r²SCANh gives Zn3P2S8 [P-4n2] a calculated smallest direct gap of 3.42 eV. In the lab, it shows a band gap of 3.12 eV (optical).